r2SCAN run on SrAg2RhF8 (#10) finished: average volume per atom = 14.2 Å3/atom
r2SCAN run on YSc3 (Pmm2) finished: average volume per atom = 27.1 Å3/atom
r2SCAN run on Rh2PtZn8 (Immm) finished: average volume per atom = 14.2 Å3/atom
r2SCAN run on Y5ScCu6 (Immm) finished: average volume per atom = 20.1 Å3/atom
r2SCAN run on Y2CoPt4Ga3 (#115) finished: average volume per atom = 18.0 Å3/atom
r2SCAN run on Y8FeAg2 (C2/m) finished: average volume per atom = 27.5 Å3/atom
r²SCAN+U run on Li3Co9O16 (#1) finished: average volume per atom = 9.2 Å3/atom
r2SCAN run on Na2Y2B2TeO10 (P21/c) finished: average volume per atom = 12.1 Å3/atom; vs observed: volume = 12.00 Å³/atom (293 K, diffraction)
r2SCAN run on Y12Cr5C15 (#189) finished: average volume per atom = 15.2 Å3/atom
r2SCAN run on Nb6FeAl2 (P-62m) finished: average volume per atom = 16.9 Å3/atom
r2SCAN run on K4Pa3UN8 (R-3m) finished: average volume per atom = 17.8 Å3/atom
r2SCAN run on LiSnSbS4 (#74) finished: average volume per atom = 23.3 Å3/atom
r2SCAN run on Sc2Co17C2 (#12) finished: average volume per atom = 11.5 Å3/atom
r²SCAN+rVV10 run on C21H13NOS2 (#2) finished: average volume per atom = 10.2 Å3/atom
r²SCAN+U run on TlCdMoF7 (#63) finished: average volume per atom = 15.6 Å3/atom
r2SCAN run on RhPt2Ge4 (#166) finished: average volume per atom = 17.2 Å3/atom
r2SCAN run on La3MgC (#221) finished: average volume per atom = 29.8 Å3/atom
r2SCAN run on Zr6RuSb2 (#189) finished: average volume per atom = 21.8 Å3/atom
r2SCAN run on Hf2Pt2AlSb (#122) finished: average volume per atom = 20.5 Å3/atom
r²SCAN+rVV10 run on SrLaAgSeS2 (Cmcm) finished: average volume per atom = 25.9 Å3/atom
r2SCAN run on Sr2Pt5Ga4 (#69) finished: average volume per atom = 19.6 Å3/atom
r2SCAN run on Ta2NbC2 (C2/c) finished: average volume per atom = 13.0 Å3/atom
r²SCAN+rVV10 run on Ba3SiI2 (Fddd) finished: average volume per atom = 43.4 Å3/atom; vs observed: volume = 43.50 Å³/atom (diffraction)
r2SCAN run on Ag13In2 (#2) finished: average volume per atom = 17.9 Å3/atom
r2SCAN run on Ti2Ga (#194) finished: average volume per atom = 16.1 Å3/atom; vs observed: volume = 16.15 Å³/atom (diffraction)
r2SCAN run on Li3YSc2Se6 (C2/m) finished: average volume per atom = 21.5 Å3/atom
r2SCAN run on Fr2(NO2)(NO3) (#46) finished: average volume per atom = 20.4 Å3/atom
r2SCAN run on Ni2ZrSi (#194) finished: average volume per atom = 13.7 Å3/atom
r2SCAN run on ScPd4Ag (#12) finished: average volume per atom = 15.9 Å3/atom
r²SCAN+rVV10 run on C5H14Cl4N3Sb (#2) finished: average volume per atom = 11.8 Å3/atom
r²SCAN+rVV10 run on C16H28N6O16U2 (P-1) finished: average volume per atom = 9.1 Å3/atom
r²SCAN+U run on CuPdP2O7 (#5) finished: average volume per atom = 12.0 Å3/atom